[BEEF-vdW] VP2 in C2/m: mean atomic volume = 13.7 Å³ per atom
[LDA] KNaTl2I4 in P2/m, -1.5% uniaxial strain along [100]: mean atomic volume = 37.6 Å³ per atom
[PET-MAD-S 1.6 (machine-learned potential)] MgCdZn3S5 in R3m: mean atomic volume = 21.3 Å³ per atom
[r2SCAN] In4NSb3 in R3m: mean atomic volume = 30.0 Å³ per atom
[PBEsol] Zn4SSe2Te in Pmm2: mean atomic volume = 22.8 Å³ per atom
[HSE06] InAl3P3As in P3m1: mean atomic volume = 22.3 Å³ per atom
[HSE06] TiNi4Cu in F-43m: mean atomic volume = 11.6 Å³ per atom
[r2SCAN] ZnScAlSSe3 in P1: mean atomic volume = 25.6 Å³ per atom
[MACE-MPA-0 (machine-learned potential)] LiFeO6Cl in P312: mean atomic volume = 11.4 Å³ per atom
[PBEsol] La2Se3 in R-3c: mean atomic volume = 32.3 Å³ per atom
[r2SCAN] Li2BaAsP in I4mm: mean atomic volume = 21.0 Å³ per atom
[PBEsol] MgZn4SSe4 in R3m, at 1.5 GPa: mean atomic volume = 21.9 Å³ per atom
[HSE06] BaMg3La2 in P4/mmm: mean atomic volume = 34.8 Å³ per atom
[r2SCAN] Ti3CoIr2Al6 in Cmmm: mean atomic volume = 14.5 Å³ per atom
[CHGNet 0.3.0 (machine-learned potential)] OsAlO4 in P21/c: mean atomic volume = 10.2 Å³ per atom
[MS-B86bl] Sc3As2S in Immm: mean atomic volume = 19.9 Å³ per atom
[r2SCAN] Ca2GaGe in Amm2: mean atomic volume = 25.4 Å³ per atom
[rVV10] PdPt2Te3Se3 in R3: mean atomic volume = 23.8 Å³ per atom
[PET-OMAD-S (machine-learned potential)] B2 PdAl: mean atomic volume = 14.1 Å³ per atom
[rev-vdW-DF2] TaNbCo3Cu in R3m: mean atomic volume = 12.7 Å³ per atom
[HSE06] CaZnAl in P-62m: mean atomic volume = 21.8 Å³ per atom
[LDA] ordered Sn0.4Si0.1Ge0.5 in Imm2, -3% biaxial strain in the (010) plane: mean atomic volume = 25.7 Å³ per atom
[SevenNet-0 (machine-learned potential)] Ca3ZnAl3Cd2 in P-62m (remark: doubtful: it relaxed to a cell whose proportions differ from the given one's by over 8%): mean atomic volume = 23.2 Å³ per atom
[r2SCAN+D3(BJ)] Ti2VC2 in R-3m: mean atomic volume = 11.2 Å³ per atom
[HSE06] Co2AlSi in Fm-3m, -0.8% biaxial strain in the (110) plane: mean atomic volume = 10.7 Å³ per atom
[r2SCAN+rVV10] CaZrHf2O7 in C2, +2% biaxial strain in the (001) plane: mean atomic volume = 15.5 Å³ per atom
[HSE06] Zr2Ni2Sn in Cmmm, +0.75% biaxial strain in the (010) plane: mean atomic volume = 17.6 Å³ per atom [expt.: unstrained Zr2Ni2Sn (P4/mbm): volume 17.05 Å³/atom (diffraction)]
[r2SCAN] Au2Pd2In in C2/m: mean atomic volume = 16.9 Å³ per atom
[r2SCAN] NaAl2BiO6 in R3: mean atomic volume = 10.4 Å³ per atom
[r2SCAN] TaRh in Pmma: mean atomic volume = 15.7 Å³ per atom
[PET-OMat-S (machine-learned potential)] In4GeS3 in I4/mmm, -1% uniaxial strain along [100]: mean atomic volume = 22.7 Å³ per atom
[r2SCAN] Hf2Ru3Ni in R-3m: mean atomic volume = 15.5 Å³ per atom